First-principles data

rock-salt LaSb (space group Fm-3m), at 0.5 GPa by TPSS → atomic volume 34.5 Å^3/atom; vs experiment: LaSb (Fm-3m) at ambient pressure: volume 34.17 Å³/atom (diffraction)
rhombohedral Si2CGe (space group R3m) by DFT (PBEsol) → ΔEf 0.33 eV per atom
tetragonal lanthanum niobate, +1.5% biaxial strain in the (001) plane, other dimensions held by hybrid DFT (HSE06) → calculated direct gap Eg,dir 5.714 eV; vs experiment: unstrained LaNbO4 (monoclinic fergusonite, C2/c): band gap 4.35 eV (powder, UV-vis diffuse reflectance)
orthorhombic KRbAu2O4 (space group Amm2) by MACE-MPA-0+D3(BJ) (machine-learned potential) (remark: doubtful: it relaxed to a cell whose proportions differ from the given one's by over 8%) → ΔEf -0.92 eV per atom
CaIn (space group Pm-3m), -2% uniaxial strain along [111] by PET-MAD-S 1.6 (machine-learned potential) → strain energy 3.222 meV atom⁻¹, axial stress under uniaxial loading (tensile positive) -1.912 GPa
orthorhombic Fe5Co2Pd2Ni (space group Amm2) by EAM (force field) (remark: doubtful: it relaxed to a cell whose proportions differ from the given one's by over 8%) → atomic volume 12.1 Å^3/atom
orthorhombic CdHgTe2 (space group Pmc2_1), +1.2% uniaxial strain along [100] by DFT (r2SCAN) → strain energy 0.543 meV atom⁻¹, axial stress under uniaxial loading (tensile positive) 0.448 GPa
tetragonal Hf2ZrTiS8 (space group I-42m) by SevenNet-0 (machine-learned potential) → elastic stiffness coefficient c11 171.0 GPa, elastic stiffness coefficient c12 87.65 GPa, elastic stiffness coefficient c13 72.83 GPa, elastic stiffness coefficient c33 141.3 GPa, elastic stiffness coefficient c44 9.03 GPa
NiAs-type AlAs (space group P63/mmc) by PBE+D3(BJ) (remark: without LO-TO splitting) → highest Γ-point phonon frequency 395 cm^-1; vs experiment: AlAs (zinc blende, F-43m): highest zone-centre phonon 363 cm⁻¹ (Raman)
Ba2AlTaO6 (space group Amm2), on the lattice of Ba2ScTaO6 by DFT (PBE) → mean NN distance 2.129 angstrom, average distance from the Al site to its 6 nearest neighbors 2.119 angstrom
zinc-blende gallium nitride (space group F-43m) by GFN1-xTB (tight binding) → relative energy E_rel (reference: P63mc structure) -219.8 meV atom⁻¹
Ag2CuSn (space group Pmm2), +1% uniaxial strain along [001], other dimensions held by TPSS → DOS within ~0.2 eV of EF 0.275 states/eV per atom
HfPtS4, nanosheet by HSE06@PBE → calculated E_gap 1.63 eV
orthorhombic Mg2ScTa (space group Pmm2) by DFT (PBEsol) → DOS within ~0.2 eV of EF 0.966 states/eV per atom
hexagonal Li2ZnTaO4 (space group P-6m2) by PET-OMat-S (machine-learned potential) → K0 119 GPa
B2 nickel monoaluminide by DFT (PBE) (remark: without LO-TO splitting) → highest Γ-point phonon frequency 290 cm^-1